ζ-diniobium pentoxide; optB88-vdW; volume: 12.3 Å³/atom; vs experiment: volume = 11.91 Å³/atom (diffraction)
cubic bismuth(III) fluoride; GGA-PBEsol; volume: 11.5 Å³/atom; vs experiment: volume = 12.09 Å³/atom (295 K, diffraction)
CdZnBr2I2 in Pmm2, no. 25; PET-OMAD-S+D3(BJ) (machine-learned potential); volume: 31.4 Å³/atom
CoNi2TeO6 in R3, no. 146; GGA-PBE; volume: 10.8 Å³/atom